Calculated properties

barium arsenate (R-3m) was studied in hybrid DFT (HSE06), where its calculated minimum direct energy gap equals 6.54 eV, its mass density equals 5.55 g cm⁻³ and its E<sub>hull</sub> (compound itself excluded from the hull) equals -152 meV/atom. In experiments on it, the density is 5.6 g/cm³ (trigonal).

The (311) facet of cubic spinel zinc indate was studied in DFT (r2SCAN) (remark: may be polar), where its surface energy γ equals 1.34 J/m2.

Within DFT (r2SCAN), HfB<sub>2</sub>O<sub>5</sub> (C2/c) is found to have a volume of 10.4 Å³ per atom.

Within DFT (r2SCAN), MgTi3Zn2Ga10 (P4/mmm) is found to have a ΔE<sub>f</sub> of -0.27 eV per atom.

Within r²SCAN+rVV10, Cs2O (Fd-3m) is found to have a total magnetic moment per atom of 0.00 Bohr magnetons per atom.

Sb8Te3 (R-3m) was studied in r²SCAN+D4, where its ΔE<sub>f</sub> equals -0.05 eV per atom.

Cu<sub>2</sub>Si<sub>5</sub>O<sub>11</sub> (P222<sub>1</sub>) was studied in r²SCAN+U+rVV10, where its ΔE<sub>f</sub> equals -2.61 eV per atom.

Within r²SCAN+U, Mg24CrV5O30 (P-1) is found to have a volume of 9.5 Å³ per atom.

Within DFT (r2SCAN), zinc sulfide (R3m) is found to have a volume of 19.6 Å³ per atom. Experimentally, it has a volume of 19.78 Å³/atom (diffraction).

Within DFT (r2SCAN), the (110) facet of full-Heusler Fe<sub>2</sub>MnSi is found to have a surface energy γ of 2.29 J/m2.

Within DFT (r2SCAN), the (110) facet of La<sub>2</sub>FeB<sub>10</sub> (Pbam) is found to have a surface energy γ of 2.54 J/m2.

Within DFT (r2SCAN), the (121) facet of TiFeSi<sub>2</sub> (Pbam) is found to have a surface energy γ of 2.08 J/m2.

NiRu<sub>3</sub>IrPt<sub>2</sub> (Pnma) was studied in DFT (r2SCAN), where its ΔE<sub>f</sub> equals 0.01 eV per atom.

The (101) facet of Sc<sub>2</sub>ZrTaOs<sub>4</sub> (P4/mmm) was studied in DFT (r2SCAN), where its surface energy γ equals 2.96 J/m2.

VW (Pm-3m) was studied in DFT (r2SCAN), where its ΔE<sub>f</sub> equals -0.08 eV per atom.

Within DFT (r2SCAN), spinel manganese chromite is found to have a shear modulus of 65 GPa and a Young's modulus (Y) of 176 GPa.

Within r²SCAN+rVV10, MgAs<sub>2</sub>O<sub>6</sub> (P4<sub>2</sub>/mnm) is found to have an incompressibility of 215 GPa.

Within r²SCAN+D4, the (11-20) facet of 3R-niobium disulfide is found to have a surface energy γ of 1.33 J/m2.

CdGa2SiAs4 (I-42m) was studied in DFT (r2SCAN), where its shear modulus equals 41 GPa and its Young's modulus (Y) equals 103 GPa.

Within r²SCAN+rVV10, the Ag<sub>i</sub> defect in MgHfTe<sub>3</sub> (R-3) is found to have a relaxation volume of one Ag interstitial of 4.2 Å^3 and a net cell magnetic moment change ΔM for one added Ag atom of 0.00 μB.

The (114) facet of LiAu<sub>7</sub> (I4/mmm) was studied in DFT (r2SCAN), where its surface energy γ equals 0.88 J/m2.

Within optB86b-vdW, the (001) facet of RhBi (P4/nmm) is found to have a surface energy γ of 0.23 J/m2.

perovskite YGaO3 (Pnma) was studied in NEVPT2, where its energy of the ⁴T2 crystal-field band of trivalent chromium equals 2.27 eV and its ⁴A2→⁴T1(F) transition energy of Cr³⁺ equals 3.31 eV.

Rb<sub>3</sub>Ni<sub>3</sub>In<sub>5</sub> (P-6m2) was studied in r²SCAN+rVV10, where its ΔE<sub>f</sub> equals -0.17 eV per atom.